| Compound | Space group | System | measured | Theory | Remark | Result |
|---|---|---|---|---|---|---|
| Al2GaN3 | P3m1 | - | Al2GaN3 (alloy, P63mc): band gap 4.87 eV (film, optical transmittance and reflectance) | GW (G0W0@PBE) | - | computed direct band gap 4.213 eV |
| C3TaWZr | P-3m1 | - | - | rSCAN | - | near-Fermi-level density of states (DOS, window half-width ≈ 0.4 eV) 0.308 states/eV per atom |
| OTeV | Cmmm | constrained to the VOSe lattice | - | GGA-PBEsol | - | near-Fermi-level density of states (DOS, window half-width ≈ 0.2 eV) 0.460 states/eV per atom; spin polarization near the Fermi level 34.81 %; max. atomic spin moment ms 1.251 μB |
| HfTi3Si4 | Pm | +2.4% biaxial strain in the (001) plane | - | PET-OMat-S (machine-learned potential) | - | total energy per atom referenced to zero strain 14.47 meV per atom; average of the two in-plane principal stresses (tension taken as positive) 6.072 GPa |
| B3 OZn | - | - | a = 4.463 Å (zinc blende); OZn (wurtzite, P63mc): density 5.7 g/cm³ (300 K) | GGA-PBE | - | lattice parameter along the a axis 4.619 angstrom; calculated density 5.484 g cm⁻³; ⟨dNN⟩ 2.000 angstrom |
| Li2LuCl5 | I4/m | - | - | LDA | - | computed direct band gap 4.753 eV |
| Ag3BrCl2IRb | P4/mmm | - | - | GGA-PBEsol | - | bulk modulus K 32 GPa |
| Ir2Ni | Immm | - | - | GGA-PBEsol | - | near-Fermi-level density of states (DOS, window half-width ≈ 0.2 eV) 1.101 states/eV per atom; ⟨vF⟩ 3.719 10⁵ m/s |
| Bi2GeTe4 | R3m | -3% equibiaxial strain in (0001) | unstrained Bi2GeTe4 (trigonal, R-3m): density 7.512 g/cm³ (X-ray density) | rVV10 | - | lattice parameter along the a axis 4.290 angstrom; c lattice constant 43.76 angstrom; calculated density 7.148 g cm⁻³; ⟨dNN⟩ 3.046 angstrom; minimum distance from Ge to its nearest neighbors 2.865 angstrom; maximum first-shell bond length around germanium 2.865 angstrom |
| rock-salt GaN | Fm-3m | - | - | PET-OMAD-S+D3(BJ) (machine-learned potential) | - | energy relative to wurtzite 382.0 meV per atom |
| SeZn | P4/nmm | +3% biaxial (001) strain at constant perpendicular cell length | unstrained SeZn (cubic, F-43m): band gap 2.67 eV (300 K) | PBEsol+D3(BJ)-ATM | - | computed direct band gap 1.219 eV |
| Al3PAs2 | I-4m2 | +2.4% uniaxial strain along [001] | - | GW (G0W0@PBE) | - | computed electronic band gap 2.06 eV |
| Br4ClLi5 | I4/mmm | - | - | SevenNet-l3i5 (machine-learned potential) | - | lowest ω_opt(Γ) (< 0 if imaginary) -44.11 cm^-1 |
| Li2TaAsO6 | R3 | - | - | GGA-PBEsol | - | orientationally averaged effective hole mass (harmonic average) 2.165 mₑ |
| Mo3N2W | Imm2 | +1.5% equibiaxial strain in (001) | - | GGA-PBEsol | - | cell volume per atom 12.0 Å³/atom |
| Ag4PdNiSn2 | P-4m2 | - | - | PET-OMat-S (machine-learned potential) | doubtful: it relaxed to a cell whose proportions differ from the given one's by over 8% | cell volume per atom 17.8 Å³/atom |